Calculated properties

We ran HSE06@PBE on GaP (space group R-3m) (-2.4% biaxial strain in the (10-10) plane) and found that its calculated bandgap is 1.43 eV. Experimentally, unstrained GaP (sphalerite, F-43m) has a band gap of 2.24 eV (298 K).
When ordered Ge$_{0.25}$Si$_{0.75}$ (space group No. 31) (ε$_{biax}$ = +3% in the (010) plane, all other strains zero) is calculated with GFN1-xTB (tight binding), the calculated bandgap is 0.38 eV.
We ran DFT (PBEsol) on CdF$_{2}$ (space group No. 136) and found that its calculated bandgap is 2.71 eV. Experiment gives CdF2 (Fm-3m) a band gap of 8.0 eV (approximate).
We ran HSE06 hybrid DFT on SiP (space group No. 12) (fixed GeP cell) and found that its calculated bandgap is 1.18 eV. In the lab, unstrained SiP (Cmc21) shows a band gap of 1.71 eV.
When AgInAsCl (space group I212121) (+2% biaxial strain in the (001) plane) is calculated with PW91, the calculated bandgap is 0.19 eV.
We ran PBE+D3 on Ca2NCl (space group P-3m1) and found that its calculated bandgap is 2.23 eV.
We ran B3LYP on Ba$_{4}$OBr$_{6}$ (space group No. 186) (uniaxially strained by -2.25% along [0001]) and found that its calculated bandgap is 5.86 eV.
We ran HSE06 hybrid DFT on AuGaCl$_{4}$ (space group No. 12) and found that its calculated bandgap is 2.38 eV.
When Si$_{3}$C$_{5}$ (space group No. 215) is calculated with HSE06@PBE, the calculated bandgap is 2.30 eV.
When CSi5 (space group P-6m2) (+0.5% biaxial strain in the (0001) plane) is calculated with DFT (PBEsol), the calculated bandgap is 0.00 eV.
When In$_{2}$Ga$_{2}$PAs$_{3}$ (space group No. 6) is calculated with HSE06 hybrid DFT, the calculated bandgap is 1.03 eV.
We ran DFT (PBE) on SrAl6HfO12 (space group C2) (+1.5% biaxial strain in the (001) plane) and found that its calculated bandgap is 3.31 eV.